Computed values

Q: What does PBEsol give for CsCl-type NiMn?
A: The bulk modulus B<sub>0</sub> is 176 GPa.

Task: estimate the PBE result for ZrGeO<sub>4</sub> (P2/c).
Answer: bulk modulus B<sub>0</sub> 164 GPa
As measured, ZrGeO4 (I41/a) has a bulk modulus of 238 GPa.

Task: estimate the PET-OMAD-S (machine-learned potential) result for NbPtSi2 (Pmmm).
Answer: bulk modulus B<sub>0</sub> 200 GPa

Task: estimate the PET-OMat-S+D3(BJ) (machine-learned potential) result for ZrSn<sub>4</sub>S<sub>10</sub> (P-3m1).
Answer: bulk modulus B<sub>0</sub> 39 GPa

Task: estimate the PET-OMAD-S (machine-learned potential) result for AgCu (P4/mmm).
Answer: bulk modulus B<sub>0</sub> 131 GPa

Q: What does PBE+D4 give for ordered InP<sub>0.5</sub>Sb<sub>0.5</sub> (P-4m2)?
A: The bulk modulus B<sub>0</sub> is 51 GPa.

Task: estimate the PBE result for Sc<sub>2</sub>InN<sub>3</sub> (P-3m1).
Answer: bulk modulus B<sub>0</sub> 186 GPa

Q: What does WC give for B3 MgTe?
A: The bulk modulus B<sub>0</sub> is 36 GPa.

Q: What does PET-MAD-S 1.6+D3(BJ) (machine-learned potential) give for wurtzite AlAs?
A: The bulk modulus B<sub>0</sub> is 71 GPa.
In experiments on AlAs (zincblende, F-43m), the bulk modulus is 77 GPa.

Q: What does MACE-MPA-0 (machine-learned potential) give for KGdSn2O6 (P4/mmm)?
A: The bulk modulus B<sub>0</sub> is 152 GPa.

Q: What does PBEsol give for hexagonal CrSi<sub>2</sub>?
A: The bulk modulus B<sub>0</sub> is 211 GPa.
Experiment gives CrSi2 (P6222) a bulk modulus of 172 GPa (single crystal).

Q: What does PET-OMat-S (machine-learned potential) give for Ag<sub>3</sub>Ni<sub>3</sub>Sn<sub>2</sub> (Pm)?
A: The bulk modulus B<sub>0</sub> is 102 GPa.